Simulation summary

Within DFT-HSE06, the (100) surface of ZnBeSe2 [P-4m2] (ending in ZnSe over BeSe, from the bulk band edges) is found to have an IP of 6.1 eV. Within DFT-HSE06, the (11-20) surface of Y3CuSiS7 [P63] (ending in Y (out of YS) over Y, S (out of YS) and S, from the bulk band edges) is found to have an IP of 4.7 eV. Within DFT-HSE06, the (100) NaMnZr2F11 surface [C2/m] (outermost layer a half-occupied layer of F, subsurface F, from the bulk band edges) is found to have an IP of 8.6 eV. the (001) Gd2W4O15 surface [P21/c] (outermost layer O, subsurface Gd and O, from the bulk band edges) was studied in DFT-HSE06, where its IP equals 7.0 eV. the (100) cubic strontium metagermanate surface (outermost layer a half-occupied layer of SrO, subsurface GeO2, from the bulk band edges) was studied in DFT-HSE06, where its IP equals 6.1 eV. Within DFT-HSE06, the (001) tetragonal strontium titanium trioxide surface (outermost layer SrO, subsurface TiO2, from the bulk band edges) is found to have an IP of 4.5 eV. When SrTiO3 (cubic perovskite, Pm-3m) is measured, the ionisation energy is 7.5 eV ((001) face, photoelectron spectroscopy). Within DFT-r2SCAN, the (110) Ca4AsNSe surface [I4mm] (outermost layer a half-occupied layer of Ca, subsurface Ca2AsNSe, from the bulk band edges) is found to have an IP of 2.2 eV. the (110) calcium selenate surface [Cmce] (outermost layer O, subsurface O and CaSe, from the bulk band edges) was studied in DFT-HSE06, where its IP equals 9.2 eV. The (101) surface of AuAlSe2 [P42/m] (ending in Se over AlSe, from the bulk band edges) was studied in DFT-HSE06, where its IP equals 6.7 eV. Within DFT-HSE06, the (100) dibarium magnesium disilicate surface [P-421m] (outermost layer O, subsurface Ba, from the bulk band edges) is found to have an IP of 7.5 eV. the (100) double perovskite Ba2TmNbO6 surface (outermost layer O, subsurface 2 Ba, from the bulk band edges) was studied in DFT-HSE06 (remark: 4f levels left out), where its IP equals 4.9 eV. Within DFT-r2SCAN, the (102) surface of Ba2Si3O8 [P21/c] (ending in Ba over O and O, from the bulk band edges) is found to have an IP of 4.3 eV. the (10-11) Sr6Rh5O15 surface [R32] (outermost layer a half-occupied layer of O, subsurface Sr, from the bulk band edges) was studied in DFT-r2SCAN, where its IP equals 3.7 eV. Within DFT-HSE06, the (10-2) Pb2NbO2(SeO3)2Cl surface [P21] (outermost layer O (out of OSe), subsurface Se (out of OSe) and O, from the bulk band edges) is found to have an IP of 7.5 eV. Within r2SCAN+rVV10, the (10-14) SbSiTe3 surface [R-3] (outermost layer Te, subsurface Te, Sb and Si, from the bulk band edges) is found to have an IP of 4.8 eV. The (110) surface of K2Sn2O3 [I213] (ending in half a plane of O over O and K2Sn2, from the bulk band edges) was studied in DFT-HSE06, where its IP equals 3.9 eV. Within DFT-HSE06, the (0001) surface of KZnSb [P63/mmc] (ending in half a plane of K over ZnSb, from the bulk band edges) (remark: The ionisation energy lies outside the usual range, so it may be wrong) is found to have an IP of 1.6 eV. Within DFT-HSE06, the (10-11) Ba2H3I surface [P-3m1] (outermost layer a half-occupied layer of H, subsurface H and Ba2I, from the bulk band edges) is found to have an IP of 4.5 eV. Within DFT-HSE06, the (010) AgFeV2O7 surface [P-1] (outermost layer O, subsurface AgFeO2, O and O, from the bulk band edges) is found to have an IP of 7.1 eV. The (112) surface of RhVO4 [Cmcm] (ending in half a plane of O over half a plane of O and O, from the bulk band edges) was studied in DFT-r2SCAN, where its IP equals 6.9 eV. Within DFT-r2SCAN, the (102) MgZn3S4 surface [I-42m] (outermost layer MgZn3S4, subsurface MgZn3S4, from the bulk band edges) is found to have an IP of 6.5 eV. the (130) BaLaAgTe2S surface [Cmcm] (outermost layer Ag, subsurface S, from the bulk band edges) was studied in DFT-HSE06, where its IP equals 4.8 eV. the (001) AgCu2TaSe4 surface [P-42m] (outermost layer a half-occupied layer of Ag, subsurface 2 Se, from the bulk band edges) was studied in DFT-HSE06, where its IP equals 4.7 eV. The (110) surface of AgAl(SO4)2 [C2/m] (ending in half a plane of O over S, half a plane of O and 2 O, from the bulk band edges) was studied in DFT-r2SCAN, where its IP equals 9.1 eV.